Compound  Symmetry  System  Theory  Remark  Result  measured
IrTl2BiO8  Cmmm  -  MACE-MPA-0 (machine-learned potential)  -  cell volume per atom 14.4 Å³ per atom  -
Sb2AsS2  C2/m  +4.5% (100) biaxial strain  rVV10  -  elastic strain energy 21.52 meV atom⁻¹; mean in-plane stress (negative in compression) 2.819 GPa  -
CrNi2Rh  P4/mmm  -  DFT (PBEsol)  -  cell volume per atom 11.5 Å³ per atom  -
CoIr4Zn  P4/mmm  in the CoPt4Zn lattice  SCAN+rVV10  -  DOS within ~0.2 eV of E_F 0.886 states/eV per atom; electron spin polarization in an energy window around E_F 2.08 %; largest single-site spin moment (m_max) 1.903 μB  -
LuAu2O4  I41/a  -  MACE-MPA-0 (machine-learned potential)  without LO-TO splitting  highest optical phonon frequency at Γ 490 1/cm  -
LiAgCrO4  I-4  +3.6% uniaxial strain along [001]  revTPSS  -  cell volume per atom 14.8 Å³ per atom  -
CaAu4In2  I4/mmm  -  HSE06 hybrid DFT  -  DOS within ~0.2 eV of E_F 0.247 states/eV per atom  -
CaLaZn  I4mm  -  LDA (VWN)  -  theoretical energy band gap 0.00 eV  -
Cs4Ca2Cl4IBr3  Amm2  -  vdW-DF3-opt2  -  theoretical energy band gap 4.15 eV  -
strontium aluminum tantalate (Sr2AlTaO6)  P4/mmm  ordering with P4/mmm symmetry, 33% of pairs unlike  HSE06 hybrid DFT  -  theoretical energy band gap 2.48 eV  -
ZrCo5  F-43m  -  DFT (PBEsol)  without LO-TO splitting  highest optical phonon frequency at Γ 377 1/cm  -
C3H20N4Te10  Fmm2  -  DFT-LDA  doubtful: it includes the strain energy of another functional's geometry  heat of formation 0.01 eV per atom  -
alpha-niobium dioxide  -  -  PBEsol+DMFT  -  largest paramagnetic-state d-shell local moment at long times 0.041 μB; max. instantaneous d moment 1.397 μB  -
hexagonal Mn5Ge3  P63/mcm  -  DFT (PBEsol)  -  DOS within ~0.4 eV of E_F 0.819 states/eV per atom; electron spin polarization in an energy window around E_F -5.53 %; largest single-site spin moment (m_max) 2.845 μB  ordered moment = 2.6 μB (hexagonal D8_8 Mn5Si3-type, for Mn, magnetometry)
Zr3SiO  Cmcm  -  r2SCAN meta-GGA  -  heat of formation -1.67 eV per atom  -
Ni7Co  R-3m  in the Fe7Co lattice  BEEF-vdW  -  net magnetization 0.74 Bohr magnetons per atom  -
MnP-type PdGe  Pnma  at 2.5 GPa  r2SCAN meta-GGA  -  DOS within ~0.2 eV of E_F 0.231 states/eV per atom  -
Sc6AgTeSe  P-62m  -  DFT (PBEsol)  -  cell volume per atom 20.9 Å³ per atom  -
MgNb5O12  C2  -  PBEsol+DMFT  -  largest paramagnetic-state d-shell local moment at long times 0.154 μB; max. instantaneous d moment 1.424 μB; mass enhancement m*/m 1.202  -
CaLaAgS2Se  Cmcm  -  OFR2  -  theoretical smallest direct gap 1.928 eV  -
C5H13N3O3  P-1  -  r²SCAN0  -  theoretical energy band gap 6.80 eV  -
Au2Ag6P  Immm  -  PET-OMAD-S (machine-learned potential)  -  bulk modulus B_0 122 GPa  -
MgAl2GeN4  I-42m  -  PET-MAD-S 1.6 (machine-learned potential)  -  bulk modulus B_0 183 GPa  -
FePd5Sb  P4/mmm  [110] axis strained by -2.25%, remaining dimensions unchanged  HSEsol  -  theoretical energy band gap 0.00 eV  -
Ga4AlAs5  I-4  +1.5% biaxial strain parallel to (001), zero out-of-plane strain  GFN1-xTB (tight binding)  -  wavenumber of the lowest-lying optical phonon at the Brillouin zone centre (negative if imaginary) 73.69 1/cm  -
SrLaInO4  I4mm  -  DFT (PBEsol)  without LO-TO splitting  highest optical phonon frequency at Γ 700 1/cm  -
Pd5AuIn4  P4/mmm  +2% biaxial strain in the (100) plane  MS-B86bl  -  theoretical energy band gap 0.00 eV  -
Zr4Ni5Au3Sn4  P-43m  -  optB88-vdW  doubtful  DOS within ~0.4 eV of E_F 0.391 states/eV per atom  -
calcium nitride (Ca3N2)  P63/mmc  -  DFT (PBEsol)  -  D_calc 2.638 g/cm³; mean nearest-neighbour (NN) spacing 2.362 Å; lattice constant a 3.957 Å; length of lattice vector c 13.77 Å; mean distance between the Ca site and its first-shell neighbors 2.431 Å  Ca3N2 (Ia-3): density = 2.63 g/cm³ (given as specific gravity)
RuRhNiAg  Cmm2  -  PET-OMat-S (machine-learned potential)  -  cell volume per atom 14.3 Å³ per atom  -
ScIrTiSi2  C2/m  -  PET-OMat-S (machine-learned potential)  -  wavenumber of the lowest-lying optical phonon at the Brillouin zone centre (negative if imaginary) 102.6 1/cm  -
Zn2In2S5  R3m  -1.5% (11-20) biaxial strain  rev-vdW-DF2  -  elastic strain energy 3.182 meV atom⁻¹; mean in-plane stress (negative in compression) -1.426 GPa  -